Simulation summary

Compound; Symmetry; Case; lab value; Functional; Remark; Result
Ti3Sb; Pm-3n, cubic; (001) biaxial strain, ε = -0.8%; -; DFT-LDA; -; density of states within about 0.2 eV of the Fermi energy 1.726 states/eV per atom
Zr3Te2; I4/mmm, tetragonal; -; -; rev-vdW-DF2; without LO-TO splitting; top zone-centre optical mode 213 1/cm
Zr2InN; P63/mmc, hexagonal; (0001) biaxial strain, ε = +0.8%; -; DFT (PBEsol); -; cell volume per atom 17.2 Å^3/atom
Be2Hf; P6/mmm; +1.5% uniaxial strain along [11-20]; -; HSE06 hybrid DFT; -; "density of states within about 0.2 eV of the Fermi energy 0.385 states/eV per atom; Fermi velocity averaged over the Fermi surface 6.978 10⁵ m/s; E_strain 2.330 meV atom⁻¹; axial stress under uniaxial loading (tensile positive) 3.639 GPa"
Mg2NaAlSe4; I-42m; -; -; HSE06 hybrid DFT; -; formation energy per atom -1.29 eV/atom
C12H14N2O2Se4; P21/c, monoclinic; -; -; TM; doubtful: it includes the strain energy of another functional's geometry; formation energy per atom -0.13 eV/atom
TaMoNiAl9; R3, rhombohedral; at 10 GPa; -; r2SCAN meta-GGA; -; relative change in volume ΔV/V_0 -6.341 %
HfAu2; I4/mmm, tetragonal; at 3 GPa; -; SevenNet-l3i5 (machine-learned potential); -; cell volume per atom 18.5 Å^3/atom
W3GaC2; P63/mmc; -; -; HISS; -; calculated E_g 0.00 eV
C30H18; C2/c, monoclinic; at 2 GPa; C30H18 (C2/c) at ambient pressure: volume 10.65 Å³/atom (296 K, diffraction); HSE06+D3; -; cell volume per atom 9.2 Å^3/atom
Sr2Pd3CuBi4; P-4m2, tetragonal; under uniaxial strain of -0.8% in the [100] direction; -; r2SCAN meta-GGA; -; cell volume per atom 25.4 Å^3/atom
BaSrB2F10; Imm2, orthorhombic; -; -; r2SCANh; -; calculated minimum direct band gap 8.967 eV
BeCu2SiTeSe3; P1, triclinic; -; -; HSE06 hybrid DFT; doubtful: it includes the strain energy of another functional's geometry; formation energy per atom -0.48 eV/atom
UNI; P4/nmm; -; -; HSE06+D3(BJ); -; net spin moment 0.67 μB/atom
TaRuCu4; F-43m; -; -; HSE06 hybrid DFT; -; calculated E_g 0.00 eV
C16H4F10N4; P-1, triclinic; at 4 GPa; -; r2SCAN+D3(BJ); -; "longest center-to-vertex distance in the H coordination polyhedron 1.082 Å; relative change in volume ΔV/V_0 -14.05 %"
LaZnGe; P63/mmc, hexagonal; -; -; WC; -; "C33 112.0 GPa; C44 62.68 GPa; isotropic Poisson ratio (VRH) 0.207; longitudinal acoustic velocity (polycrystalline average) 4.824 km s⁻¹; polycrystalline transverse sound velocity 2.933 km s⁻¹; Θ_D (elastic) 342.1 K"
Mn2CoSn; F-43m, cubic; at 15 GPa; -; DFT (PBEsol); -; cell volume per atom 12.1 Å^3/atom
CoPtNi2Ag4; I4mm; -; -; r2SCAN meta-GGA; -; minimum optical phonon frequency ω_min at the Γ point (imaginary modes negative) 75.12 1/cm
Nb2VN3; Cm, monoclinic; under uniaxial strain of +2.4% in the [100] direction; -; r2SCAN meta-GGA; -; "longest center-to-vertex distance in the N coordination polyhedron 2.266 Å; average lateral strain -0.512 %"
MoRu5; Cmmm, orthorhombic; (001) biaxial strain, ε = +1%; -; r2SCAN meta-GGA; -; "longest center-to-vertex distance in the Ru coordination polyhedron 2.756 Å; strain perpendicular to the (001) plane -1.073 %"
K2CaTiSe4; P2/m, monoclinic; -; -; PET-MAD-S 1.6 (machine-learned potential); -; minimum optical phonon frequency ω_min at the Γ point (imaginary modes negative) -121.5 1/cm
PtPdSi; Amm2, orthorhombic; under uniaxial strain of +3% in the [100] direction; -; PET-OMat-S (machine-learned potential); -; cell volume per atom 14.7 Å^3/atom
Pt5CuP; P4/mmm, tetragonal; (001) biaxial strain, ε = +0.75%; -; DFT (PBEsol); -; cell volume per atom 14.7 Å^3/atom